Task: estimate the hybrid DFT (HSE06) result for the manganese gold nitride Mn3AuN [Pm-3m] (remark: not the ground state).
Answer: volume per atom 13 Å3/atom

Task: estimate the PET-OMat-S (machine-learned potential) result for Ba3Cd2Sb4 [C2/m].
Answer: volume per atom 36 Å3/atom
Experiment gives Ba3Cd2Sb4 (C2/m) a volume of 34.31 Å³/atom (120 K, diffraction).